When Sr2ScTaO6 [P4/mmm] is calculated with SOGGA, the volume is 13 Å³ per atom.
We ran GGA-PBEsol on monoclinic Sc3In3Ga2N8 [P2/m, No. 10] (-1.2% biaxial strain in the (010) plane) and found that its volume is 11 Å³ per atom.
We ran DFT-LDA on cubic Cs2AgBiBr6 (at 4 GPa) and found that its volume is 31 Å³ per atom.
When orthorhombic TaNb2N5 [Cmc21, No. 36] is calculated with PET-OMat-S (machine-learned potential), the volume is 13 Å³ per atom.
When orthorhombic K2PdF3Cl [Amm2, No. 38] is calculated with HSE06 hybrid DFT, the volume is 21 Å³ per atom.
When fcc Ag (+3% biaxial strain in the (111) plane) is calculated with EAM (force field), the volume is 18 Å³ per atom. In experiments on unstrained Ag (Fm-3m), the volume is 17.06 Å³/atom (diffraction).
When cubic NbSb [P213, No. 198] is calculated with WC, the volume is 20 Å³ per atom.
We ran GGA-PBEsol on orthorhombic WAlSeS3 [Amm2, No. 38] and found that its volume is 19 Å³ per atom.
When tetragonal OsO4 [I-42m, No. 121] (at 2 GPa) is calculated with DFT-LDA, the volume is 13 Å³ per atom. Measurements on OsO4 (C2) at ambient pressure find a volume of 16.43 Å³/atom (diffraction).
When CaCuO2 [P4/mmm] (+2% uniaxial strain along [100]) is calculated with rev-vdW-DF2, the volume is 12 Å³ per atom.
We ran BLYP on RbSe [Immm] and found that its volume is 45 Å³ per atom.
When Ruddlesden-Popper Ba2SnO4 [I4/mmm, No. 139] (+0.8% biaxial strain in the (001) plane) is calculated with r2SCAN meta-GGA, the volume is 17 Å³ per atom. Measurements on unstrained Ba2SnO4 (I4/mmm) find a volume of 16.17 Å³/atom (diffraction).